With DFT-PBEsol, we obtain for ferroelectric orthorhombic HfO2 a lattice constant a of 5.228 Å, a lattice constant b of 5.017 Å, a lattice constant c of 5.042 Å, a density of 10.57 g/cm³ and a mean distance to the nearest neighbour of 2.059 Å. In experiments on HfO2 (phase not stated), the density is 10.2 g/cm³.
Calculations on TiRu3Al6 [Amm2] (-1% biaxial strain in the (010) plane) with DFT (r2SCAN) yield a lattice constant a of 4.310 Å, a lattice constant b of 4.380 Å, a lattice constant c of 14.72 Å, a density of 6.132 g/cm³, a mean distance to the nearest neighbour of 2.554 Å and a shortest distance from Ti to its first shell of neighbours of 2.638 Å.
Calculations on InGaAl2Se6 [Cm] with DFT (r2SCAN) yield a lattice constant a of 16.82 Å, a lattice constant b of 3.804 Å, a lattice constant c of 10.76 Å, a density of 4.174 g/cm³, a mean distance to the nearest neighbour of 2.426 Å and a β of the conventional cell of 124.6 °.
With DFT-PBEsol, we obtain for Hf4WC5 [#166] (-1% biaxial strain parallel to (0001)) a lattice constant a of 3.181 Å, a lattice constant c of 39.67 Å, a density of 13.73 g/cm³, a mean distance to the nearest neighbour of 2.249 Å, a shortest distance from Hf to its first shell of neighbours of 2.267 Å and a longest distance from Hf to its first shell of neighbours of 2.291 Å.
With DFT-PBEsol, we obtain for RbSrFe4As4 [C2/m] (remark: doubtful) a lattice constant a of 13.47 Å.
Calculations on Sc2InBN4 [#156] (8 GPa) with DFT-PBEsol yield a lattice constant a of 3.312 Å, a lattice constant c of 10.19 Å, a density of 4.660 g/cm³, a mean distance to the nearest neighbour of 1.876 Å and a mean distance from the In site to its 4 nearest neighbours of 2.095 Å.
Calculations on LiNbO3-type ZnSnO3 [R3c] (+2% uniaxial strain along [11-20]) with DFT-PBEsol yield a lattice constant a of 5.286 Å, a lattice constant c of 13.94 Å, a density of 6.766 g/cm³, a mean distance to the nearest neighbour of 2.012 Å, a shortest distance from Sn to its first shell of neighbours of 2.050 Å and a longest distance from Sn to its first shell of neighbours of 2.129 Å. Experimentally, unstrained ZnSnO3 (R3c) has a = 5.262, c = 14.003 Å (powder).
Calculations on InGa3O6 [#146] (-1.5% biaxial strain parallel to (0001)) with DFT (LDA) yield a lattice constant a of 5.014 Å, a lattice constant c of 13.74 Å, a density of 6.995 g/cm³, a mean distance to the nearest neighbour of 1.927 Å, a shortest distance from In to its first shell of neighbours of 2.057 Å and a longest distance from In to its first shell of neighbours of 2.237 Å.
Calculations on Nb2SiN [#123] with DFT-PBE yield a lattice constant a of 3.391 Å, a lattice constant c of 4.868 Å, a density of 6.760 g/cm³ and a mean distance to the nearest neighbour of 2.398 Å.
Calculations on ScWAs2 [P-6m2] (at 7.5 GPa) with DFT-PBEsol yield a lattice constant a of 3.612 Å, a lattice constant c of 12.14 Å, a density of 9.165 g/cm³, a mean distance to the nearest neighbour of 2.549 Å and a mean distance from the W site to its 6 nearest neighbours of 2.543 Å.
With DFT-PBE, we obtain for Cr2Ni6As3 [Pmmn] a lattice constant a of 3.592 Å, a lattice constant b of 13.17 Å and a lattice constant c of 5.867 Å.
Calculations on ZnCdNi4O8 [F-43m] (no spin) with DFT-PBEsol yield a lattice constant a of 8.304 Å, a density of 6.271 g/cm³ and a mean distance to the nearest neighbour of 1.953 Å.
With DFT-PBE, we obtain for TiPtSi [#62] a lattice constant a of 6.371 Å, a lattice constant b of 3.816 Å, a lattice constant c of 7.395 Å, a density of 10.01 g/cm³ and a mean distance to the nearest neighbour of 2.484 Å. In experiments on it, a = 6.336, b = 3.802, c = 7.337 Å (powder XRD, on the paper's own axes).
Calculations on a 2D sheet of WMoO6 (in-plane uniaxial ε = -2%, ⊥ shortest lattice translation) with DFT-PBE yield a lattice constant a of 3.742 Å, a lattice constant b of 3.773 Å, a mean distance to the nearest neighbour of 1.791 Å, a height between the outermost atoms of 6.484 Å, a shortest distance from O to its first shell of neighbours of 1.678 Å and a longest distance from O to its first shell of neighbours of 1.951 Å.
With DFT-PBE, we obtain for LiYFe [#62] a lattice constant a of 7.213 Å, a lattice constant b of 3.986 Å and a lattice constant c of 16.28 Å.
With DFT-PBEsol, we obtain for CuZnS2 [P3m1] a lattice constant a of 3.668 Å, a lattice constant c of 6.172 Å, a density of 4.457 g/cm³, a mean distance to the nearest neighbour of 2.259 Å, a shortest distance from Zn to its first shell of neighbours of 2.289 Å and a longest distance from Zn to its first shell of neighbours of 2.307 Å.
With DFT-PBE, we obtain for PtNi2CuAl2 [P4mm] a lattice constant a of 2.950 Å, a lattice constant c of 8.757 Å, a density of 9.366 g/cm³ and a mean distance to the nearest neighbour of 2.503 Å.
Calculations on MoVTe4 [#187] with rev-vdW-DF2 yield a lattice constant a of 3.559 Å, a lattice constant c of 13.78 Å, a density of 7.223 g/cm³ and a mean distance to the nearest neighbour of 2.716 Å.
Calculations on HfZrGe2O8 [I-4] (-2% biaxial strain in the (001) plane) with DFT-PBE yield a lattice constant a of 4.801 Å, a lattice constant c of 10.84 Å, a density of 7.216 g/cm³, a mean distance to the nearest neighbour of 1.834 Å, a shortest distance from Zr to its first shell of neighbours of 2.115 Å and a longest distance from Zr to its first shell of neighbours of 2.306 Å.
Calculations on W2MoTaN4 [#156] (-3.6% uniaxial deformation along [1-100]) with DFT-PBEsol yield a lattice constant a of 2.779 Å, a lattice constant c of 11.60 Å, a density of 14.64 g/cm³, a mean distance to the nearest neighbour of 2.136 Å, a shortest distance from Ta to its first shell of neighbours of 2.213 Å and a longest distance from Ta to its first shell of neighbours of 2.259 Å.
With DFT-PBEsol, we obtain for Li4NbO4 [#87] (16 GPa) a lattice constant a of 7.246 Å, a lattice constant c of 3.116 Å, a density of 3.748 g/cm³, a mean distance to the nearest neighbour of 1.811 Å, a shortest distance from O to its first shell of neighbours of 1.798 Å and a longest distance from O to its first shell of neighbours of 1.984 Å.
Calculations on TaVNb2O10 [#1] (-1.5% biaxial strain parallel to (010)) with DFT-PBE yield a lattice constant a of 5.427 Å, a lattice constant b of 5.580 Å, a lattice constant c of 6.546 Å, a density of 5.040 g/cm³, a mean distance to the nearest neighbour of 1.815 Å and a shortest distance from Nb to its first shell of neighbours of 1.781 Å.
With DFT-PBE, we obtain for TiVCo2Si2 [#26] (+2.4% uniaxial deformation along [001]) a lattice constant a of 3.596 Å, a lattice constant b of 6.846 Å, a lattice constant c of 6.168 Å, a density of 5.969 g/cm³, a mean distance to the nearest neighbour of 2.359 Å and a shortest distance from Co to its first shell of neighbours of 2.240 Å.
With DFT-PBEsol, we obtain for α-CuInSe2 (+0.5% biaxial strain parallel to (001)) a lattice constant a of 5.796 Å, a lattice constant c of 11.53 Å, a density of 5.767 g/cm³, a mean distance to the nearest neighbour of 2.454 Å, a shortest distance from Cu to its first shell of neighbours of 2.399 Å and a longest distance from Cu to its first shell of neighbours of 2.399 Å. When unstrained CuInSe2 (chalcopyrite, I-42d) is measured, a = 5.782 Å and the density is 5.77 g/cm³.
With DFT-PBE, we obtain for Cd4SSeTe2 [#6] (0.5 GPa) a lattice constant a of 7.292 Å, a lattice constant b of 4.451 Å, a lattice constant c of 7.710 Å, a density of 5.414 g/cm³ and a mean distance to the nearest neighbour of 2.658 Å.
With DFT (LDA), we obtain for SnGe3O8 [#12] (-0.5% uniaxial deformation along [001]) a lattice constant a of 8.916 Å, a lattice constant b of 5.920 Å, a lattice constant c of 4.462 Å, a density of 6.551 g/cm³, a mean distance to the nearest neighbour of 1.895 Å and a shortest distance from Sn to its first shell of neighbours of 2.011 Å.
With DFT-PBE, we obtain for ZnCd3Se4 [#215] a lattice constant a of 6.083 Å, a density of 5.300 g/cm³ and a mean distance to the nearest neighbour of 2.572 Å.
Calculations on VTa2NbO8 [#35] (+2% biaxial strain parallel to (001)) with DFT-PBEsol yield a lattice constant a of 6.866 Å, a lattice constant b of 6.932 Å, a lattice constant c of 5.845 Å, a density of 7.566 g/cm³, a mean distance to the nearest neighbour of 2.011 Å and a shortest distance from O to its first shell of neighbours of 1.991 Å.
With DFT-PBEsol, we obtain for WZ GaAs a lattice constant a of 4.010 Å, a lattice constant c of 6.609 Å, a density of 5.218 g/cm³, a mean distance to the nearest neighbour of 2.461 Å, a shortest distance from As to its first shell of neighbours of 2.461 Å and a longest distance from As to its first shell of neighbours of 2.472 Å. Experimentally, it has a = 3.989, c = 6.564 Å (powder). Experimentally, GaAs (cubic, F-43m) has a density of 5.32 g/cm³ (298 K).
Calculations on BaSi2 [#191] with DFT-PBEsol yield a lattice constant a of 4.102 Å, a lattice constant c of 5.014 Å, a density of 4.398 g/cm³ and a mean distance to the nearest neighbour of 2.728 Å. Experimentally, BaSi2 (P6/mmm) has a = 4.39, c = 4.83 Å (diffraction). Experimentally, BaSi2 (orthorhombic BaSi2 type, Pnma) has a density of 3.54 g/cm³.
Calculations on Tm2VIr5C2 [#127] with DFT-PBE yield a lattice constant a of 9.274 Å and a lattice constant c of 3.295 Å.
With DFT-PBEsol, we obtain for InGa2N2Sb [Imm2] (+2% biaxial strain in the (001) plane) a lattice constant a of 3.249 Å, a lattice constant b of 12.42 Å, a lattice constant c of 5.178 Å, a density of 6.424 g/cm³, a mean distance to the nearest neighbour of 2.170 Å and a shortest distance from Ga to its first shell of neighbours of 1.917 Å.